DFT results

## Zr4Si3Ge [P2/m]
PBEsol results
remark: doubtful: it includes the strain energy of another functional's geometry
ΔH_f: -0.7 eV/atom

## Ti2IrPdSi4 [Pm], +1.5% uniaxial strain along [010]
r²SCAN results
average volume per atom: 15 Å3/atom

## TiSiO4 [P2/c], at 4 GPa
MS2 results
average volume per atom: 10 Å3/atom

## CaFe2OS2 [Pmmn]
PBEsol results
electronic density of states near the Fermi level (within about 0.4 eV): 0.663 states/eV per atom
spin polarization around the Fermi energy: 2.06 %
highest spin magnetic moment among all atomic sites: 2.616 μB

## LaGa2 [P6/mmm]
PBEsol results
crystal density: 6.675 g cm⁻³
average nearest-neighbor distance: 2.744 Å
lattice parameter along the a axis: 4.273 Å
lattice parameter c: 4.379 Å
mean Ga-site bond distance (CN = 3): 2.467 Å
expt.: a = 4.309, c = 4.425 Å (293 K, diffraction)

## RhPtAl2 [P4/mmm]
PBE results
(ρλ)_c: 24.05 10⁻¹⁶ Ω m²

## K2TaNbO6 [R3m], -4.5% biaxial strain in the (11-20) plane
PBE0@PBE results
theoretical lowest direct band-gap energy E_dir: 4.665 eV

## NbOs2 [Fd-3m]
PET-OMat-S (machine-learned potential) results
polycrystalline longitudinal sound velocity: 5.135 km/s
S-wave velocity of the polycrystalline material: 2.405 km/s
Debye temperature (elastic): 318.2 K

## GaAlAsP [Cm], -1.5% uniaxial strain along [100]
PBEsol results
electron band mass: 0.37 m_0

## HfSi3O8 [C2/m]
LDA results
theoretical lowest direct band-gap energy E_dir: 3.345 eV

## MnCoAlSi [F-43m]
vdW-DF-C09 results
average volume per atom: 11 Å3/atom

## Ag5PS4Cl2 [Amm2]
PBE results
lattice parameter along the a axis: 7.448 Å
b lattice parameter: 11.23 Å
lattice parameter c: 6.353 Å
crystal density: 4.807 g cm⁻³
average nearest-neighbor distance: 2.352 Å
shortest Cl–neighbor distance in the first coordination shell: 2.615 Å
expt.: a = 7.44, b = 11.17, c = 6.3 Å (single crystal, 296 K, single-crystal X-ray diffraction, on the paper's own axes)